Simulation summary

Task: estimate the PET-OMAD-S (machine-learned potential) result for Al3PN2 (space group Cmc21).
Answer: lowest zone-center optical phonon frequency (negative if imaginary) 167.9 1/cm

Task: estimate the LDA result for a (110) slab of tetragonal MnFe (space group No. 123) (3.4 Å film) (remark: doubtful).
Answer: density of states within about 0.2 eV of the Fermi energy 2.011 states/eV per atom

Task: estimate the GGA-PBEsol result for a (11-20) slab of rhombohedral CoMnN2 (space group No. 160) (7.4 Å film) (remark: doubtful).
Answer: density of states within about 0.2 eV of the Fermi energy 0.568 states/eV per atom

Task: estimate the GGA-PBEsol result for monoclinic PbCrO4 (space group No. 14).
Answer: cell parameter a 6.750 Å, unit-cell edge length b 7.407 Å, cell length c 8.669 Å, mass per unit volume 6.195 g cm⁻³, ⟨d_NN⟩ 1.792 Å and ∠(a, c) of the conventional cell 126.9 deg
As measured, it has b = 7.434 Å (290 K, time-of-flight neutron powder diffraction, on the paper's own axes) and a density of 6.12 g/cm³ (crocoite, artificial).

Q: What does LDA (VWN) give for a (001) film of YN (about 15 Å thick) (remark: doubtful: the gap is so narrow that the bands may be crossed or inverted)?
A: The theoretical band gap is 0.06 eV.

Task: estimate the GGA-PBE result for Te_Se (site 2 of 2) in monoclinic KSbSe2 (space group No. 13) (1 in 16).
Answer: theoretical largest spacing between adjacent energy levels near the Fermi level 1.132 eV and theoretical HOMO-LUMO energy gap ΔE_HL 1.132 eV

Task: estimate the PET-OMAD-S+D3(BJ) (machine-learned potential) result for monoclinic As2O3 (space group No. 14) (remark: doubtful).
Answer: atomic volume 14.9 Å³ per atom
Experiment gives As2O3 (Fd-3m) a volume of 16.97 Å³/atom (295 K, diffraction).

Task: estimate the PET-OMAD-S (machine-learned potential) result for cubic B4Sb3As (space group No. 215).
Answer: enthalpy of formation 0.30 eV/atom

Task: estimate the GGA-PBE result for P_Ge (next to 4 Si) in trigonal ordered Sn0.25Si0.25Ge0.5 (space group No. 156) (1 in 16) (remark: doubtful: the moment doesn't fit the electron count, so bands are partly filled on this k-mesh).
Answer: total spin magnetic moment of the cell 0.810 μB and maximum atom-resolved spin moment 0.057 μB

Task: estimate the rev-vdW-DF2 result for Va_Mo^{0} in hexagonal WMoS2Se2 (space group No. 187) (24-atom cell) (remark: doubtful: the moment doesn't fit the electron count, so bands are partly filled on this k-mesh).
Answer: total spin magnetic moment of the cell 1.811 μB and maximum atom-resolved spin moment 0.264 μB

Task: estimate the PET-OMat-S (machine-learned potential) result for P substituting for Se in Mg2SSe (space group P-4m2) (1 in 8).
Answer: ΔE_sub 2.54 eV

Task: estimate the r²SCAN result for Au_Ni in monoclinic Na2NiO2 (space group No. 12) (1 in 7).
Answer: total spin magnetic moment of the cell 1 μB and maximum atom-resolved spin moment 0.414 μB